First-principles data

| Crystal | Symmetry | System | Functional | Result | observed |
|---|---|---|---|---|---|
| CrNiAs | P-62m | -1.2% biaxial strain in the (0001) plane | PBE | spin polarization ratio near the Fermi energy 46.56 %; maximum atom-resolved spin moment 2.752 μB; average of the two in-plane principal stresses (tension taken as positive) -2.406 GPa | unstrained CrNiAs (P-62m): ordered moment = 1.25 μB (powder, for Cr, neutron diffraction) |
| barium vanadium ruthenium oxide (Ba2VRuO6) | P4/mmm | +3.6% shear strain between [100] and [001] | LDA | density of states within about 0.2 eV of the Fermi energy 0.471 states/eV per atom; maximum atom-resolved spin moment 0.676 μB | - |
| potassium iron telluride (KFeTe2) | C2/c | - | PBE | cell volume per atom 34 Å³/atom | - |
| aluminum indium phosphide (Al3InP4) | P-43m | +1% biaxial strain in the (001) plane, other dimensions held | PBE+D3 | hole conductivity effective mass (directional harmonic mean) 0.338 m_0; energy relative to the unstrained structure 2.328 meV atom⁻¹; average of the two in-plane principal stresses (tension taken as positive) 1.690 GPa | - |